First-principles data

Calculations on monoclinic ruthenium cobalt silicide RuCoSi2 [P2_1] with WC yield a maximum local spin moment of 0.444 μB. With PET-OMat-S (machine-learned potential), we obtain for tetragonal Li2TaAsO6 [P4/m] a mean atomic volume of 11 A^3/atom. Calculations on monoclinic ordered Cd0.5Zn0.5PS3 [C2] (+1% (001) biaxial strain) with PBE+D3(BJ) yield a calculated electronic band gap of 1.9 eV. Calculations on Mg6S4SeTe [P3m1] with PBEsol+D3(BJ) (remark: doubtful: it includes the strain energy of another functional's geometry) yield an E_f of -1.3 eV per atom. Calculations on HgZnSTe [P3m1] with r2SCAN (remark: without LO-TO splitting) yield a maximum zone-center phonon frequency (no LO-TO splitting) of 290 cm⁻¹. With HSE06@PBE, we obtain for monoclinic ordered Mg0.25Cd0.25Zn0.5O [Cm] a calculated electronic band gap of 2.5 eV. Calculations on rutile (TiO2) with LDA+U yield a mean atomic volume of 10 A^3/atom. In experiments on it, the volume is 10.41 Å³/atom (diffraction). With PBEsol, we obtain for trigonal ordered Cd0.5Zn0.5O [P3m1] a mean atomic volume of 14 A^3/atom. Calculations on monoclinic bismuth antimonide Bi2Sb [C2/m] (+2% uniaxial deformation along [001], cell otherwise fixed) with PBEsol yield a strain energy of 2.609 meV/atom and an applied uniaxial stress (σ > 0 for tension) of 1.232 GPa. With PET-OMat-S (machine-learned potential), we obtain for rhombohedral ordered In0.2Ga0.8As [R3m] (at p = 4 GPa) a mean atomic volume of 23 A^3/atom. With PET-OMat-S (machine-learned potential), we obtain for hexagonal intermetallic Sc2Ta2Al3 [P6/mmm] (remark: without LO-TO splitting) a maximum zone-center phonon frequency (no LO-TO splitting) of 447 cm⁻¹. Calculations on orthorhombic hafnium tungsten oxide HfWO5 [Pmn2_1] (+1% (010) biaxial strain) with PBE yield a lattice parameter a of 3.899 Å, a cell length b of 3.927 Å, a unit-cell edge length c of 13.48 Å, a density ρ of 7.116 g/cm³, a mean nearest-neighbour distance of 1.909 Å and a minimum first-shell coordination distance d_min of Hf of 1.980 Å. With PET-OMat-S (machine-learned potential), we obtain for tetragonal intermetallic Fe4Co5Ni [P4/mmm] an E_f of 0.0 eV per atom. With SevenNet-l3i5 (machine-learned potential), we obtain for tetragonal intermetallic Al2Cu [I4/mmm] (at p = 3 GPa) a lowest zone-center optical phonon frequency (negative if imaginary) of 160.3 cm⁻¹. With PBEsol, we obtain for orthorhombic intermetallic Co3Ag [Pmmm] a density ρ of 9.790 g/cm³, a mean nearest-neighbour distance of 2.401 Å, a lattice parameter a of 2.598 Å, a cell length b of 3.462 Å, a unit-cell edge length c of 5.367 Å and an average distance from the Ag site to its 12 nearest neighbors of 2.653 Å. With PBE+D3, we obtain for monoclinic ordered SnSe1.25S0.75 [Cm] (ε_[100] = -0.5%, uniaxial) an electron effective mass of 0.32 m₀. Calculations on tetragonal Cu5FBr4 [I4/mmm] with r2SCAN yield a mean atomic volume of 19 A^3/atom. Calculations on tetragonal scandium tantalum oxide ScTaO4 [P-4m2] with LAK yield a mean atomic volume of 11 A^3/atom. With MACE-MPA-0 (machine-learned potential), we obtain for tetragonal TlSbGe2N4 [I-4] an E_f of 0.3 eV per atom. With PBEsol, we obtain for monoclinic intermetallic Ni2Cu3 [C2/m] (ε_[100] = -3%, uniaxial) a strain energy of 8.799 meV/atom and an applied uniaxial stress (σ > 0 for tension) of -8.620 GPa. With PET-OMat-S (machine-learned potential), we obtain for orthorhombic intermetallic Fe2Pt3Ni3 [Pmmm] a B0 of 127 GPa. Calculations on klockmannite CuSe with PBEsol yield a D(E) averaged from about 0.4 eV below to about 0.4 eV above EF of 0.327 states/eV per atom. With PBE, we obtain for orthorhombic iron nickel tin germanide Fe5NiSnGe [Amm2] a mean atomic volume of 13 A^3/atom. With PBE, we obtain for a 2D sheet of ordered MoS0.5Se1.5 (uniaxial strain εxx = +4%, x ∥ shortest lattice vector) a lattice parameter a of 3.415 Å, a cell length b of 5.626 Å, a mean nearest-neighbour distance of 2.472 Å, a distance between the outermost atomic planes of 3.359 Å, a minimum first-shell coordination distance d_min of S of 2.400 Å and a maximum first-shell bond length around sulfur of 2.442 Å. Calculations on Sb2SeTe2 [C2/m] (+0.5% biaxial strain in the (001) plane) with PBEsol yield a maximum first-shell bond length around tellurium of 3.179 Å and a strain perpendicular to the (001) plane of -0.411 %. With PBE+D3(BJ), we obtain for trigonal AlB3N3P [P3m1] a mean atomic volume of 8 A^3/atom. Calculations on tetragonal GaSi2VO8 [I-4m2] with LDA yield an electron effective mass of 2.00 m₀. Calculations on GaBN2 [R3m] (at 5 GPa) with MS2 yield a harmonic mean of the directional hole effective masses of 0.563 m₀. Calculations on Al4As3Sb [Amm2] (on the lattice of Ga4As3Sb) with PET-OMat-S (machine-learned potential) yield a B0 of 59 GPa. Calculations on Cd4As2S [P3m1] (-2% biaxial strain in the (0001) plane) with PBEsol yield a lattice parameter a of 4.364 Å, a unit-cell edge length c of 11.78 Å, a density ρ of 5.396 g/cm³, a mean nearest-neighbour distance of 2.502 Å, a minimum first-shell coordination distance d_min of As of 2.464 Å and a maximum first-shell bond length around arsenic of 2.892 Å. With PBE, we obtain for WMoO6 [Cmm2] (-1.5% uniaxial strain along [001]) (remark: doubtful) a harmonic mean of the directional hole effective masses of 1.899 m₀. Calculations on tetragonal intermetallic AuIn [P4/mmm] with PBE+D3 yield a mean atomic volume of 21 A^3/atom.